Task: estimate the SevenNet-0 (machine-learned potential) result for CoBaO2 [Cmme] (+1.5% (010) biaxial strain, out-of-plane dimension fixed).
Answer: strain energy per atom 4.346 meV per atom and mean biaxial stress (tension positive) 2.859 GPa

Q: What does DFT-PBEsol give for potassium germanium fluoride [Fm-3m]?
A: The Debye temperature (elastic) is 225.5 K.

Task: estimate the DFT-PBEsol result for ordered Sr0.5Ca1.5CoAgN [Fmmm] (remark: doubtful).
Answer: mean density of states in a window of roughly ±0.2 eV centred on E_F 0.484 states/eV per atom

Q: What does r2SCAN+rVV10 give for FeV2TeO5 [Cm]?
A: The calculated electronic band gap is 0.00 eV.

Q: What does DFT-PBEsol give for Sc2AsSb [R-3m]?
A: The mean density of states in a window of roughly ±0.4 eV centred on E_F is 0.218 states/eV per atom and the energy difference ΔE with respect to the P4/mmm ordered configuration is -51.01 meV per atom.

Q: What does LDA (VWN) give for VPt3 [Pm-3m]?
A: The mean density of states in a window of roughly ±0.2 eV centred on E_F is 1.085 states/eV per atom, the degree of spin polarisation around E_F is 73.98 % and the maximum spin magnetic moment on a single atom is 1.317 μB.
Experimentally, VPt3 (phase not stated) has an ordered moment of 1 μB (for V, 1.7 K, atomically ordered).

Task: estimate the rMS-RPBEl result for Li4Zn3 [P6/mmm] (remark: doubtful: it includes the strain energy of another functional's geometry).
Answer: total-energy difference E − E_I4/mmm -48.00 meV per atom

Task: estimate the PET-OMAD-S (machine-learned potential) result for Ga3In3P2As4 [P3m1] (biaxial ε_∥ = +0.8%, (11-20) plane).
Answer: V/N 24.8 Å³/atom

Q: What does mBEEF give for high-pressure clinoenstatite (magnesium metasilicate) [C2/c]?
A: The strong-absorption onset (α = 10 μm⁻¹) is 7.611 eV, the reflectance at 589 nm is 5.833 %, the refractive index at 589 nm is 1.637, the optical extinction coefficient at a wavelength of 589 nm is 0.000, the refractive index at 193 nm is 1.836 and the optical extinction coefficient at a wavelength of 193 nm is 0.020.
In the lab, MgSiO3 (phase not stated) shows a refractive index of 1.65 (at 589 nm).

Task: estimate the DFT-PBEsol result for ordered AgPdSb0.5As0.5 [P4mm].
Answer: formation energy -0.11 eV atom⁻¹

Q: What does DFT-HSE06 give for sodium monoxide [P63mc]?
A: The V/N is 14.3 Å³/atom.
Measurements on Na2O (Fm-3m) find a volume of 14.25 Å³/atom (diffraction).

Task: estimate the DFT-PBEsol result for tantalum(IV) carbide [P63/mmc] (wurtzite-type initial configuration).
Answer: calculated electronic band gap 0.00 eV

Task: estimate the PET-MAD-S 1.6 (machine-learned potential) result for NaKRbAs [P63mc].
Answer: formation energy -0.50 eV atom⁻¹

Q: What does DFT (LDA) give for germanium dihydride [Pnma]?
A: The mean density of states in a window of roughly ±0.4 eV centred on E_F is 0.064 states/eV per atom.

Q: What does HSEsol give for chalcopyrite zinc tin diarsenide [I-42d] (biaxial ε_∥ = +0.75%, (001) plane)?
A: The calculated minimum direct band gap is 0.507 eV.
As measured, unstrained ZnSnAs2 (I-42d) has a band gap of 0.7 eV.

Task: estimate the evGW0@r2SCAN result for ordered RbPbAs0.5P0.5 [R3m].
Answer: calculated electronic band gap 0.47 eV